As measured, FeAsO4 (P21/c) has an ordered moment of 4.01 μB (for Fe, 4.2 K, time-of-flight neutron powder diffraction). Within r2SCAN+U+rVV10, iron(III) arsenate (space group Pnma, orthorhombic) is found to have a maximum on-site magnetic moment of 3.96 Bohr magnetons, a saturation magnetisation μ_0M_s of 0.00 T and an E(lowest non-FM order) − E(FM) of -64 meV per magnetic atom.
Within r2SCAN meta-GGA, the neutral O vacancy (VO) in TaTlO4 (space group P2/c, monoclinic) is found to have a vacancy-induced change in total magnetic moment of 0.00 Bohr magnetons.
Experimentally, MoO3 (Pnma) has a density of 4.7 g/cm³ (given as relative density). Experimentally, MoO3 (orthorhombic, Pnma) has a cohesive energy of 5.535 eV per atom (atomization energy at 0 K). molybdic anhydride (space group P2_1, monoclinic) was studied in r2SCAN meta-GGA, where its D_calc equals 4.10 g/cm³, its E_hull (compound itself excluded from the hull) equals 15 meV/atom and its crystal binding energy relative to isolated atoms equals 5.59 eV/atom.
Nb5Ru3O16 (space group P-42_1m, tetragonal) was studied in r2SCAN meta-GGA, where its modulus of elasticity in shear equals 96 GPa and its elastic modulus equals 255 GPa.
Within HSE06 hybrid DFT, Sr2Na3KTe2I4 (space group C2/m, monoclinic) is found to have a calculated VBM–CBM gap of 3.60 eV.
MoAl6InAg8F32 (space group P-1, triclinic) was studied in r2SCANh, where its E_form equals -2.81 eV/atom.
Within r2SCAN meta-GGA, PbPtTe (space group P213) is found to have an E_form of -0.42 eV/atom.
Zr3Mg2N5 (space group C2/m, monoclinic) was studied in r2SCAN meta-GGA, where its modulus of elasticity in shear equals 157 GPa and its elastic modulus equals 379 GPa.
Within r2SCAN meta-GGA, the (10-1) facet of TiMnN2 (space group P2/c, monoclinic) (slab: large) is found to have an E_ad of F using r²SCAN of -1.15 eV.
The (001) facet of Sc6GeS3 (space group P2_1/m, monoclinic) was studied in r2SCAN+rVV10, where its work function φ equals 3.39 eV.
As on Se's site in beta-GeSe2 (space group P21/c) was studied in the study of a defect (r2SCAN+rVV10, along one configuration coordinate), where its total Huang-Rhys (HR) factor of the defect centre equals 11.1 and its acceptor emission bandwidth at RT equals 0.29 eV.
Within r2SCAN meta-GGA, the (010) facet of HgAuOs2Hf3 (space group Cmmm, orthorhombic) (slab: large) is found to have an E_ad of H using r²SCAN of 0.20 eV.
The (11-20) facet of Ca4Ga6O14 (space group R3m, rhombohedral) was studied in r2SCAN meta-GGA, where its surface energy per unit area equals 1.31 J/m2.
Within r2SCAN meta-GGA, the (0001) facet of Bi6NiY5La2SrS2 (space group P6_3mc, hexagonal) (remark: on the first side of (0001), nearest to Sr) is found to have a H2 dissociation barrier starting from the gas-phase molecule at the r2SCAN level of 0.08 eV.
Ti5AlSb3 (space group Cmcm) was studied in r2SCAN meta-GGA, where its K_0 equals 115 GPa.
Cu2Ce9O20 (space group I4_1/a, tetragonal) was studied in r2SCAN+U, where its mean atomic volume equals 13.1 Å³ per atom.
Within r2SCAN meta-GGA, rutile SnO2 (space group P42/mnm) is found to have a degree of elongation of the equilibrium particle shape of 1.31, a flatness of the equilibrium crystal shape of 1, a Wulff area ratio A_{hkl}/A_total for the dominant form of 34 %, a Wulff-shape surface energy Σγ_hkl A_hkl/ΣA_hkl of 1.54 J/m2, a nanoparticle formation energy (size 5 nm) of -1.715 eV/atom and a Wulff crystal sphericity of 0.93.
Within r2SCAN+rVV10, Bi2SnIn4Te (space group P4mm, tetragonal) is found to have a calculated VBM–CBM gap of 0.00 eV.
In2CuKS4 (space group R3m, rhombohedral) was studied in r2SCAN+rVV10, where its calculated VBM–CBM gap equals 0.62 eV.
The neutral O vacancy (VO) in TiCuLaSrO6 (space group Pmma, orthorhombic) was studied in r2SCAN+U, where its vacancy-induced change in total magnetic moment equals 0.00 Bohr magnetons.
Pd2B (space group Pnnm, orthorhombic) was studied in r2SCAN meta-GGA, where its E_form equals -0.28 eV/atom.
Within r2SCAN+rVV10, Cd3Hg2Se3S2 (space group C222, orthorhombic) is found to have an E_b (hydrogenic donor) of 3.6 meV, a donor Bohr radius of 133.5 Å and a static dielectric constant for point-charge screening of 14.8.
Within r2SCAN meta-GGA, NbGe2 (space group Cccm) is found to have a mean atomic volume of 16.2 Å³ per atom.
LuRbCs2H6 (space group I4/m, tetragonal) was studied in PBEsol ΔSCF, scaled to measurement, where its estimated lowest 4f→5d absorption energy of Ce³⁺ equals 2.01 eV.